| Formula | Space group | Case | measured | Method | Remark | Result |
|---|---|---|---|---|---|---|
| RbClF | No. 139 | - | - | DFT-LDA | - | mean electron mass 1.27 m_e |
| In₂GaNSb₂ | No. 156 | (11-20) surface, film thickness 8.2 Å | - | HSE06 hybrid DFT | - | computed band gap 0.55 eV |
| ordered In₀.₂₅Al₀.₇₅P₀.₂₅As₀.₇₅ | No. 25 | - | - | TASK | - | computed widest gap near the Fermi level 2.204 eV; computed gap between filled and empty levels 2.204 eV |
| KLiRhF₆ | No. 149 | (11-20) surface, film thickness 10.5 Å | - | HISS | - | net moment 0.11 μB/atom |
| TiPt6In | P4/mmm | - | - | DFT (PBEsol) | - | density of states within about 0.4 eV of the Fermi level 0.485 states/eV per atom |
| Cd3HgSe3S | Amm2 | - | - | MS2 | - | energy of formation -0.47 eV/atom |
| TiRh₄Al₅ | No. 123 | (1 1 0) surface, film thickness 6.3 Å | - | HISS | doubtful: it includes the strain energy of another functional's geometry | surface energy 2.18 J/m2 |
| SrRuAlO6 | P312 | (11-20) surface, 5.0 Å film | - | HSE06 hybrid DFT | doubtful: it includes the strain energy of another functional's geometry | surface energy 0.49 J/m2 |
| AlBAs₂ | No. 160 | - | - | r2SCAN meta-GGA | - | computed smallest direct gap 0.869 eV |
| beta-Ti3Au | Pm-3n | - | - | HSE06 hybrid DFT | - | density of states within about 0.4 eV of the Fermi level 0.651 states/eV per atom |
| Cu2ZnSnS4 | I-42m | - | a = 5.427, c = 10.848 Å (kesterite, powder, X-ray diffraction) | r2SCAN meta-GGA | - | lattice constant a 5.403 Å; lattice constant c 10.85 Å |
| CaZrP₂O₈ | No. 12 | - | - | HSE06 hybrid DFT | - | computed band gap 5.65 eV |
| ordered NbAs₀.₂₅P₀.₇₅ | No. 25 | neutral missing Nb atom (site 6 of 6), 32-atom supercell, elemental reference states | - | DFT (PBEsol) | - | defect formation energy 4.75 eV |
| Hf₂O | No. 136 | - | - | r2SCAN meta-GGA | - | lattice constant c 3.255 Å; density 13.39 g/cm³; mean distance to the nearest neighbour 2.172 Å; mean distance from Hf to its 3 nearest neighbours 2.244 Å |
| Mg₂Cd₂Zn₂Se₅S | No. 5 | - | - | DFT (PBEsol) | - | energy of formation -0.82 eV/atom |
| Mo₂Si | No. 140 | Nb on the Mo site, site fraction 1/16 | - | r2SCAN meta-GGA | - | substitution energy -0.47 eV |
| In₂AlAs₂Sb | No. 119 | (1 0 0) surface, film thickness 10.8 Å | - | HISS+SOC | - | computed smallest direct gap 1.441 eV |
| Hf2Au2In | P42/mnm | - | - | MACE-MPA-0 (machine-learned potential) | - | elastic constant C44 44.31 GPa; Poisson's ratio (Hill average) 0.362; longitudinal speed of sound in a polycrystal 3.633 km/s; transverse speed of sound in a polycrystal 1.689 km/s; elastic Debye temperature 207.5 K |
| mcbirneyite (Cu₃V₂O₈) | - | Bi on the Cu site (4-fold site), site fraction 1/6 | undoped Cu3V2O8 (P-1): band gap 2.18 eV (powder, diffuse reflectance) | HSE06 hybrid DFT | doubtful | computed widest gap near the Fermi level 1.994 eV |
| L12 TiIr₃ | - | La on the Ti site, site fraction 1/8 | - | DFT (PBEsol) | - | substitution energy 3.22 eV |
| FeRhCoGa | F-43m | (110) surface, 6.2 Å film | - | optPBE-vdW | - | work function 4.90 eV |
| AgAl₅ | No. 156 | In on the Al site (site 6 of 10), site fraction 1/40 | - | PET-MAD-S 1.6 (machine-learned potential) | - | substitution energy 0.63 eV |
| MgCuP | No. 129 | (0 0 1) surface, film thickness 6.1 Å | - | HSE06 hybrid DFT | - | mean distance to the nearest neighbour 2.595 Å; distance between the film's outermost nuclei 3.885 Å; shortest distance between two atoms 2.528 Å |
| Mo₂C | No. 162 | Mg on the Mo site, site fraction 1/18 | - | DFT (PBEsol) | - | substitution energy 0.60 eV |
| La₂AsTe | No. 123 | (1 1 0) surface, film thickness 12.5 Å | - | DFT (PBEsol) | - | computed band gap 0.00 eV |
| Ca3SiO4Br2 | P-1 | - | - | HSE06 hybrid DFT | - | computed smallest direct gap 5.776 eV |
| V₃W₃Mo | No. 2 | Fe on the Mo site, site fraction 1/4 | - | r2SCAN meta-GGA | - | density of states within about 0.4 eV of the Fermi level 0.661 states/eV per atom |
| TaCo₂ | No. 227 | - | - | optB88-vdW | - | density of states within about 0.4 eV of the Fermi level 1.400 states/eV per atom; spin polarisation near the Fermi level -8.60 %; largest spin moment on one atom 0.277 μB |
| SrO₂ | No. 63 | - | - | HSE06 hybrid DFT | - | computed smallest direct gap 4.817 eV |
| LiAg2PSe4 | I-42m | - | - | M06-SX | - | onset of strong absorption (10 per μm) 2.768 eV; reflectance at 589 nm 22.56 %; refractive index at 589 nm 2.809; extinction coefficient at 589 nm 0.031; refractive index at 193 nm 2.268; extinction coefficient at 193 nm 1.217 |
| Ge₄C | No. 2 | Ga on the Ge site (site 1 of 4), site fraction 1/24 | - | HSEsol | - | density of states within about 0.4 eV of the Fermi level 0.082 states/eV per atom |
| Nb₂CN | No. 156 | W on the Nb site (site 3 of 4), doped with 6.25% tungsten | - | r2SCAN meta-GGA | - | density of states within about 0.4 eV of the Fermi level 0.374 states/eV per atom |